First-principles data

formula; space group; system; method; remark; result; observed
SnNiPd; -; (010) thin film, ca. 9 Å thick, in the ordered crystal's own setting, outermost Pd sites occupied by Ag; r²SCAN; -; density of states within about 0.2 eV of the Fermi level 0.415 states/eV per atom; -
(010) Ta2TiSe4 surface; C2/m; t_film = 8.5 Å; PBEsol; -; surface energy 1.16 J/m²; -
(100) ZrHfAs2S2 surface; Imm2; t_film = 7.1 Å; HSE06; doubtful: it includes the strain energy of another functional's geometry; surface energy 1.37 J/m²; -
NiPdRu2SiGe3; Cm; -; GAM; -; density of states within about 0.4 eV of the Fermi level 0.384 states/eV per atom; -
(100) NbSrO3 surface; I4/mcm; t_film = 11.3 Å; N12; -; work function 2.49 eV; -
(100) AuNb4 surface; C2/m; t_film = 20.2 Å; HSEsol; doubtful: it includes the strain energy of another functional's geometry; surface energy 3.66 J/m²; -
(11-20) Pt2RhRu3 surface; P3m1; t_film = 4.1 Å; r2SCAN+D3(BJ); -; surface energy 3.22 J/m²; -
(10-11) SnCaO3 surface; R-3; t_film = 9.1 Å; TM; -; ionization potential 5.03 eV; SnCaO3 (Pnma): ionisation energy 8.305 eV (film, 12 nm, in situ UPS)
Zn2GeSiN4; I-42m; neutral vacant silicon site, supercell of 40 atoms; HSE06; -; "calculated widest gap near the Fermi level 1.217 eV; calculated gap between filled and empty levels 1.217 eV; net spin moment of the cell 4 μB; largest spin moment on one atom 0.659 μB"; -
LaNb2Al4; I4/mmm; (100) surface, 10.5 Å film; SG4; -; work function 4.17 eV; -
GaCuAu2Sc4; R-3m; tin incorporated on the gallium sublattice, 1 out of 4; r²SCAN; -; "lattice constant a 4.747 Å; lattice constant c 23.31 Å; mean distance from the doped site to its 14 nearest neighbours 3.167 Å; change in volume per atom 1.364 %"; -
Ga2AgAsSe2; I-4m2; -; r²SCAN; -; "lattice constant a 3.985 Å; lattice constant c 18.30 Å; density 5.486 g/cm³; mean distance to the nearest neighbour 2.478 Å; shortest distance between two atoms 2.442 Å"; -